First-principles data

When spinel Cr2FeS4 (at 4 GPa) is calculated with vdW-DF-cx, the calculated energy gap is 0.00 eV.
We ran TPSS on NiSi2 [Fm-3m] and found that its mean atomic volume is 13.1 Å³ per atom. In the lab, it shows a volume of 13.17 Å³/atom (diffraction).
We ran GGA-PBEsol on ordered InTe0.5S0.5 [Fmmm, #69] and found that its mean atomic volume is 28.1 Å³ per atom.
We ran MACE-MPA-0 (machine-learned potential) on the cesium lithium oxide CsLiO [P63/mmc, #194] and found that its mean atomic volume is 18.3 Å³ per atom.
When Cu2ZnO4 [I41/a] (+0.5% biaxial strain in the (110) plane) is calculated with PET-OMAD-S (machine-learned potential), the strain-induced change in total energy is 0.244 meV per atom and the average in-plane normal stress (+ tensile, − compressive) is 0.830 GPa.
When PbNbCSn [P3m1] is calculated with rev-vdW-DF2, the E_f is 0.29 eV atom⁻¹.
When Sn2CGe [R3m] (+1.5% biaxial strain in the (0001) plane) is calculated with GGA-PBE, the average DOS within approximately ±0.2 eV of the Fermi level is 0.170 states/eV per atom.
When CoNi3Cu8 intermetallic [Pm-3m, #221] is calculated with SevenNet-0 (machine-learned potential), the E_f is 0.45 eV atom⁻¹.
When BeLu2P2S [P-6m2] is calculated with r²SCAN, the E_f is -1.19 eV atom⁻¹.
We ran GGA-PBEsol on TiW intermetallic [Pm-3m, #221] (+1% biaxial strain in the (001) plane) and found that its average DOS within approximately ±0.2 eV of the Fermi level is 1.632 states/eV per atom, its average band velocity magnitude at E_F is 4.517 10⁵ m/s, its strain-induced change in total energy is 2.210 meV per atom and its average in-plane normal stress (+ tensile, − compressive) is 1.892 GPa.
When an isolated sheet of AuHO2 (-1.5% uniaxial strain along a shortest lattice vector) is calculated with PBE0@PBE (remark: doubtful), the EA is 4.11 eV.
When the magnesium thallium arsenide MgTl2As2 [R-3m, #166] (on the lattice of MgAl2As2) is calculated with GGA-PBE, the average distance from each atom to its closest neighbor is 2.649 angstrom and the mean distance d_avg of the 4 nearest atoms from the Tl site is 2.679 angstrom.
When ordered Mg0.5Zn0.5O [Cm, #8] (at 3 GPa) is calculated with GGA-PBEsol, the calculated energy gap is 1.94 eV. In experiments on Mg0.5Zn0.5O (alloy, P63mc), the band gap is 4.5 eV (film).
We ran GGA-PBEsol on an isolated sheet of CrOCl and found that its harmonic average of the effective mass of holes over crystal directions is 0.594 m_0 and its largest local spin magnetic moment μ_spin is 2.375 Bohr magnetons.
When Fe2Co2PtAu3 [P4mm] is calculated with GGA-PBEsol, the magnetization M is 1.23 μ_B/atom.
When IrAg2NiAl4 intermetallic [Pmm2, #25] is calculated with GGA-PBEsol, the average DOS within approximately ±0.2 eV of the Fermi level is 0.320 states/eV per atom.